Computed values

N12 run on rhombohedral Be2Hg2Se3Te (space group R3m) finished: softest optical mode frequency at q = 0 (negative if unstable) = 16.26 cm-1
TM run on AuSnSb2 (space group Cmmm), at 1 GPa finished: calculated E_gap = 0.00 eV
PBEsol on HSE06 bands + SOC run on GeSi7 (space group P3m1), -1% biaxial strain in the (10-10) plane finished: one-third of the trace of the electron mobility tensor at 300 K = 715.4 cm²/Vs, mean electron mobility in the plane of strain at 300 K = 391.2 cm²/Vs, out-of-plane component of the electron mobility μn under in-plane strain (300 K) = 1364 cm²/Vs, mean in-plane hole mobility at 300 K (plane of strain) = 3533 cm²/Vs
GGA-PBEsol run on cubic MgZrPdZn (space group F-43m) finished: elastic Debye temperature θD = 328.5 K
r²SCAN+rVV10 run on trigonal GaAlSeS (space group P3m1), -3% biaxial strain in the (0001) plane finished: average volume per atom = 22.3 Å³ per atom
SCAN+rVV10 run on cubic RbKNaP (space group F-43m) finished: average electron effective mass = 0.18 m₀
r²SCAN+D3(BJ)-ATM run on L11-ordered AuCu finished: average volume per atom = 14.7 Å³ per atom [experiment: AuCu (P4/mmm): volume = 14.39 Å³/atom (diffraction)]
HSE run on tetragonal Ba2MgS2Cl2 (space group I4/mmm) finished: calculated min. direct gap = 3.932 eV
GGA-PBEsol run on tetragonal YSc2InP (space group P4/mmm) finished: average volume per atom = 24.4 Å³ per atom
PET-OMAD-S (machine-learned potential) run on monoclinic Mg2V2O7 (space group C2/m) finished: average volume per atom = 12.0 Å³ per atom [experiment: Mg2V2O7 (P-1): volume = 12.13 Å³/atom (diffraction)]
PET-OMAD-S (machine-learned potential) run on trigonal Hg2Zn2S3Te (space group P3m1) finished: elastic modulus C44 = 16.48 GPa, VRH Poisson's ratio = 0.358, polycrystalline longitudinal elastic wave velocity vl = 3.468 km s⁻¹, transverse wave speed cT in a polycrystalline solid = 1.630 km s⁻¹, elastic Debye temperature θD = 189.2 K
GGA-PBEsol run on rhombohedral Rb2Li2SrP2 (space group R-3m) finished: polycrystalline shear modulus in the Voigt-Reuss-Hill approximation = 5.17 GPa, E_VRH = 12.48 GPa, elastic modulus C11 = 38.99 GPa, elastic modulus C12 = -0.45 GPa, elastic modulus C13 = 2.52 GPa, elastic modulus C33 = 4.26 GPa
GGA-PBEsol run on Heusler HfPd2Sn (space group Fm-3m), +1.6% biaxial strain in the (001) plane finished: softest optical mode frequency at q = 0 (negative if unstable) = 91.71 cm-1
GGA-PBEsol run on In2Al4P3Sb3 (space group P3m1) finished: directionally averaged hole effective mass (harmonic mean) = 0.189 m₀, polycrystalline shear modulus in the Voigt-Reuss-Hill approximation = 31.39 GPa, E_VRH = 80.44 GPa, elastic modulus C11 = 109.0 GPa, elastic modulus C12 = 39.82 GPa
optPBE-vdW run on monoclinic Pb7S2Se2Te3 (space group C2/m) finished: calculated E_gap = 0.59 eV
HSE run on hexagonal Zr6CoIn2 (space group P-62m) finished: density of states N(E) averaged over approximately EF ± 0.2 eV = 0.963 states/eV per atom, polycrystalline shear modulus in the Voigt-Reuss-Hill approximation = 53.07 GPa, E_VRH = 136.7 GPa, elastic modulus C11 = 177.6 GPa, elastic modulus C12 = 84.72 GPa, elastic modulus C13 = 64.85 GPa